| crystal | space group | expt. | method | remark | enthalpy of formation [eV per atom] |
|---|---|---|---|---|---|
| MnCo2Sn | Fm-3m | formation enthalpy -62.41 kJ/mol (powder, 298 K, high-temperature direct synthesis calorimetry) | rSCAN | - | -0.18 |
| copper hafnium nitride (CuHfN$_{2}$) | I4$_{1}$/amd, #141 | - | DFT-PBEsol | - | -0.83 |
| CaMgPH | R-3m | - | AM05 | doubtful: it includes the strain energy of another functional's geometry | -0.79 |
| Rh6CuNiGa8 | I4/mmm | - | N12 | doubtful: it includes the strain energy of another functional's geometry | -0.69 |
| IrCuCdGa intermetallic | I$\bar{4}$m2, #119 | - | DFT-PBEsol | - | -0.02 |
| In$_{4}$AlN$_{4}$Sb | R3m, #160 | - | DFT (LDA) | doubtful: it includes the strain energy of another functional's geometry | -0.42 |
| SrCu2SiTe4 | I222 | - | DFT-PBEsol | - | -0.38 |
| PbZn4S3Se2 | Imm2 | - | r2SCAN+SOC | doubtful: it includes the strain energy of another functional's geometry | -0.76 |
| InB$_{2}$As$_{3}$ | P6$_{3}$/m, #176 | - | SOGGA | doubtful: it includes the strain energy of another functional's geometry | 0.51 |
| Sc$_{3}$GaSb$_{4}$Se$_{4}$Te$_{8}$ | Pm, #6 | - | PET-OMAD-S+D3(BJ) (machine-learned potential) | - | -0.59 |
| CuSiP$_{2}$ | I$\bar{4}$2d, #122 | - | optB88-vdW | - | -0.09 |
| MnNi6Sn | P4/mmm | - | rSCAN | doubtful: it includes the strain energy of another functional's geometry | -0.16 |